When Sn3Zr5C (P63/mcm) is measured, the volume is 19.82 Å³/atom (diffraction). Sn3Zr5C in P6_3/mcm, No. 193 was studied in GGA-PBEsol, where its V/N equals 19.6 Å³/atom.
Measurements on V2TmK3O8 (P-3m1) find a volume of 16.29 Å³/atom (293 K, diffraction). Within r2SCAN+rVV10, V2TmK3O8 in P-3m1, No. 164 is found to have a V/N of 15.6 Å³/atom.
Hf3As2 in Pnma, No. 62 was studied in r²SCAN, where its V/N equals 19.3 Å³/atom.
Hf36P in P-3m1 (no spin) was studied in r²SCAN, where its V/N equals 22.3 Å³/atom.
Within r²SCAN, La2OSe2 in P2_1/c, No. 14 is found to have a V/N of 24.8 Å³/atom.
GeSiS3 in P2_1/c, No. 14 was studied in r2SCAN+rVV10, where its V/N equals 23.1 Å³/atom.
As measured, WC (P-6m2) has a volume of 10.38 Å³/atom (300 K, diffraction). hexagonal tungsten carbide (NM calculation) was studied in r²SCAN, where its V/N equals 10.4 Å³/atom.
GaNiNb4 in P4/mcc, No. 124 was studied in r²SCAN, where its V/N equals 16.4 Å³/atom.